First-principles data

When Fe₃Co₄Ni₅ (space group Pmm2, No. 25) is calculated with PBEsol, the unit cell dimension a is 3.483 Å, the b is 3.484 Å and the cell length c is 10.45 Å.
We ran PBE on NiWO₄ (space group P2/c, No. 13) and found that its unit cell dimension a is 4.615 Å, its b is 5.713 Å, its cell length c is 4.964 Å, its volumetric mass density is 7.779 g/cm3, its mean nearest-neighbour (NN) spacing is 1.897 Å and its β (conventional cell) is 90.11 degrees. In experiments on it, a = 4.599, b = 5.661, c = 4.907 Å (powder, on the paper's own axes).